Calculated properties

## LaTaO₄ (Pna2₁)
HSEsol results
remark: without LO-TO splitting
highest optical phonon frequency at Γ: 908 cm^-1
experiment: LaTaO4 (P21/c): highest zone-centre phonon 832 cm⁻¹ (polycrystal, 97.5% dense, infrared reflectivity fit)

## SrSnSiO₅ (C2/c)
DFT-HSE06 results
remark: without LO-TO splitting
highest optical phonon frequency at Γ: 949 cm^-1

## Mg₂GeO₄ (P4₁22)
DFT-HSE06 results
remark: without LO-TO splitting
highest optical phonon frequency at Γ: 740 cm^-1
experiment: Mg2GeO4 (Fd-3m): highest zone-centre phonon 777 cm⁻¹ (powder, Raman)

## Sc2HfO5 (Cmc21)
DFT-r2SCAN results
remark: without LO-TO splitting
highest optical phonon frequency at Γ: 740 cm^-1

## Sr₂ScTaSi₂O₁₀ (P1̄)
DFT-HSE06 results
remark: without LO-TO splitting
highest optical phonon frequency at Γ: 985 cm^-1

## NdTaO4 (P21/c)
DFT-r2SCAN results
remark: without LO-TO splitting
highest optical phonon frequency at Γ: 862 cm^-1

## Ca₂LaSbO₆ (P2₁/c)
r2SCANh results
remark: without LO-TO splitting
highest optical phonon frequency at Γ: 710 cm^-1

## NdSc(BO₃)₂ (R3̄)
DFT-r2SCAN results
remark: without LO-TO splitting
highest optical phonon frequency at Γ: 1244 cm^-1